We ran DFT (PBEsol) on Ba2CdC3N6 [C2/m] and found that its density is 4.091 g/cm³, its mean distance to the nearest neighbour is 1.585 Å, its lattice constant a is 6.918 Å, its lattice constant b is 11.96 Å, its lattice constant c is 5.551 Å and its β of the conventional cell is 116.3 °.

We ran PET-OMat-S (machine-learned potential) on NbZnPt2 [P4/mmm] (remark: without LO-TO splitting) and found that its highest zone-center phonon is 218 cm⁻¹.

We ran DFT (PBEsol) on HgNa₂S₂ [I4/mmm] and found that its volume is 25.6 Å³ per atom.

We ran MS1 on ordered Ti₀.₅Zr₀.₅ [P2₁/m] (in the unit cell of TiTa) (remark: doubtful: a control may not isolate what it is meant to, or may not be quite as described) and found that its density of states within about 0.2 eV of the Fermi level is 1.191 states/eV per atom.

When Ni₂IrCoW₂Si₆ [Fmm2] is calculated with HISS, the calculated band gap is 0.00 eV.

We ran DFT (r2SCAN) on BaTeF₆ [C2/m] and found that its calculated band gap is 4.82 eV.

We ran MACE-MPA-0 (machine-learned potential) on NiSiP [F-43m] (remark: without LO-TO splitting) and found that its highest zone-center phonon is 240 cm⁻¹.

When RuO2 (P42/mnm) is measured, the formation enthalpy is -72.8 kcal/mol (298 K). We ran DFT (r2SCAN) on CaCl2-type RuO2 [Pnnm] and found that its formation energy is -1.18 eV per atom.

When CuRh₂Ta [Pmmm] is calculated with DFT (PBEsol), the formation energy is -0.41 eV per atom.

Experiment gives unstrained VSi2 (P6422) a volume of 12.82 Å³/atom (diffraction). We ran MACE-MPA-0 (machine-learned potential) on C40 VSi2 [P6222] (-1% biaxial strain in the (11-20) plane) and found that its volume is 12.4 Å³ per atom.

When AlAgSc [P-6m2] is calculated with hybrid DFT (HSE06), the elastic constant C13 is 50.18 GPa, the elastic constant C33 is 121.8 GPa, the elastic constant C44 is 49.46 GPa, the Poisson's ratio (Hill average) is 0.246, the longitudinal speed of sound in a polycrystal is 5.506 km/s and the transverse speed of sound in a polycrystal is 3.197 km/s.

We ran DFT (PBEsol) on ZrGeO₄ [I4₁/a] (pressurized to 15 GPa) and found that its elastic constant C33 is 430.0 GPa, its elastic constant C44 is 88.63 GPa, its Poisson's ratio (Hill average) is 0.343, its longitudinal speed of sound in a polycrystal is 8.103 km/s, its transverse speed of sound in a polycrystal is 3.963 km/s and its elastic Debye temperature is 619.2 K.

When Pd₆VTiSc₄ [C2/m] is calculated with r2SCAN+rVV10 (remark: doubtful), the magnetic moment is 0.22 μB per atom.

When B₃N₂P [I-4m2] (+3% uniaxial strain parallel to [100]) is calculated with DFT (PBEsol), the lattice constant c is 11.77 Å, the density is 3.259 g/cm³, the mean distance to the nearest neighbour is 1.672 Å, the shortest distance from P to its first shell of neighbours is 1.863 Å, the longest distance from P to its first shell of neighbours is 1.884 Å and the mean transverse strain is -0.412 %.

We ran DFT (PBEsol) on CaSnO3 [R-3] (-1% uniaxial strain along [11-20]) and found that its lowest optical phonon at the zone centre (negative if imaginary) is 151.3 cm⁻¹.

We ran hybrid DFT (HSE06) on Al₇Pt [Fm-3m] (remark: doubtful) and found that its density of states within about 0.2 eV of the Fermi level is 0.279 states/eV per atom.